Computed values

Crystal  Space group  System  experimental value  Method  Remark  Result
clinopyroxene MgGeO$_{3}$  C2/c  (001) facet, 7.7 Å slab  bulk MgGeO3 (Pbca): optical gap 5.68 eV (polycrystal, 295 K, diffuse reflectance)  HSE06@PBE  -  theoretical band gap 3.5 eV
ordered Mg$_{0.25}$Zn$_{0.75}$S  P3m1  (11-20) facet, 7.7 Å slab  -  PBEsol  -  IP 6.2 eV
In$_{2}$Ga$_{2}$AlP$_{5}$  Cm  neutral Al antisite on the P site (Al$_{\mathrm{P}}$) (next to 4 In), 30 atoms per supercell, pure elements as reference  -  PBEsol  doubtful: it includes the strain energy of another functional's geometry  energy of formation 2.5 eV
ZrSnSe$_{4}$  C2/m  sheet, number of layers: 2  -  PBE+D3(BJ)  -  cleavage energy 0.4 J m-2
Co$_{3}$S$_{4}$  I4$_{1}$/amd  neutral Co self-interstitial (Co$_{\mathrm{i}}$), cobalt-rich, 28 atoms/cell  -  r²SCAN  doubtful: it includes the strain energy of another functional's geometry  energy of formation 1.1 eV
K  Im-3m  -  volume 75.62 Å³/atom (diffraction)  PBEsol  doubtful  volume per atom 71 Å³/atom
ZnCd$_{7}$S$_{4}$Se$_{3}$Te  Pm  -  -  PBE  -  average electron effective mass 0.08 mₑ
NbWMo$_{2}$Se$_{8}$  P3m1  -  -  LDA  doubtful: it includes the strain energy of another functional's geometry  formation enthalpy -0.7 eV per atom
SiO2  I-4  (110) surface, 12.5 Å film  bulk SiO2 (P42/mnm): optical gap 8.75 eV (single crystal, 290 K, optical absorption threshold)  HSE06@PBE  -  theoretical minimum vertical band gap 5.649 eV
WS$_{2}$  P6$_{3}$/mmc  sheet, 1 layer thick  WS2 (R3m): electron affinity 3.62 eV (film, 1 layer, inverse photoemission with UPS)  LDA  -  electron affinity χ 4.0 eV
PdAu  -  (11-20) film, around 7 Å thick, {110} surface in the parent cubic setting, substitutional Ni on the outermost Pd sites  -  PBE  doubtful  electronic density of states near the Fermi level (within about 0.2 eV) 0.845 states/eV per atom
Al$_{3}$PAs$_{2}$  P3m1  (11-20) facet, 4.0 Å slab  -  PBE  -  mean nearest-neighbour distance 2.367 Å; vertical distance between the film's topmost and bottommost nuclei 2.554 Å; min. internuclear distance 2.306 Å
ordered GeSe$_{0.25}$S$_{0.75}$  R3m  -  -  GLLB-SC  -  average electron effective mass 0.34 mₑ
MgZnO2  Amm2  neutral O vacancy (site 6 of 6), 24-atom cell  -  PBE  -  average displacement of first-nearest-neighbor atoms away from the defect site -0.025 Å; maximum host-atom displacement Δr$_{max}$ 0.542 Å
C  Fmmm  neutral H interstitial, 24-atom cell  -  HSEsol  -  theoretical HOMO-LUMO gap 0.000 eV; largest single-site spin moment (m$_{max}$) 0.133 μ_B
BiInH6  P4/mmm  neutral Li interstitial, 32-atom cell, from the pure elements  -  SevenNet-0 (machine-learned potential)  -  energy of formation -1.7 eV
α-PbO  -  sheet, 1 layer thick  -  LDA  -  IP 4.9 eV
SbBr$_{3}$  R-3  sheet, number of layers: 4  -  PBE0@PBE  -  electron affinity χ 3.4 eV
La$_{2}$O$_{3}$  C2/m  with -4.5% equibiaxial strain applied parallel to (11-20)  unstrained La2O3 (P-3m1): band gap 5.4 eV (single crystal, optical absorption edge)  PBEsol  -  theoretical largest spacing between adjacent energy levels near the Fermi level 3.561 eV; theoretical HOMO-LUMO gap 3.561 eV
CdZnTe2  P3m1  -  -  SevenNet-0 (machine-learned potential)  -  volume per atom 33 Å³/atom
TiNbCN  R3m  neutral N vacancy, 28-atom cell, from the pure elements  -  MACE-MPA-0 (machine-learned potential)  -  energy of formation 2.0 eV
TiO$_{2}$  C222$_{1}$  neutral Ti vacancy defect (Vac$_{\mathrm{Ti}}$), 36 atoms/cell  -  PBE  -  net μ$_{spin}$ per cell 2 μ_B; largest single-site spin moment (m$_{max}$) 0.407 μ_B
Ba2TiSnO6  P4/mmm  -  -  PBE0  -  theoretical band gap 4.4 eV
NaCrSe$_{2}$  R-3m  -  saturation moment per atom 0.75 μB (single crystal, in a saturating field, 2 K, SQUID magnetometry)  LDA  -  net spin moment 0.8 μB/atom
BaSrTa2O6  P4/mmm  neutral O vacancy (site 2 of 3), 30-atom cell  -  PBEsol  -  electronic density of states near the Fermi level (within about 0.4 eV) 0.288 states/eV per atom
HfTiS$_{2}$Se$_{2}$  -  In substitutional on Hf (In$_{\mathrm{Hf}}$) in a sheet, x_In = 25%  -  PBE  -  electronic density of states near the Fermi level (within about 0.4 eV) 0.167 states/eV per atom
SnSi4Ge5  Cm  Ga substituting for Si (site 3 of 4), 1 in 12  -  revPBE+D3(BJ)  doubtful: it includes the strain energy of another functional's geometry  energy of substitution 0.1 eV
YAlO3  -  (11-20) film, about 11 Å thick (on the ordered crystal's own axes)  -  HSE06@PBE  -  electron affinity χ 2.1 eV
MgCuO3  R-3  -  -  r²SCAN  -  net spin moment 0.2 μB/atom
B27 TiSi  -  -  -  r²SCAN  -  electronic density of states near the Fermi level (within about 0.4 eV) 0.379 states/eV per atom
Ta$_{2}$ReMoS$_{8}$  Cm  -  -  LDA  -  theoretical band gap 0.0 eV
SnSi5  P3m1  -  -  HSEsol  -  theoretical minimum vertical band gap 1.028 eV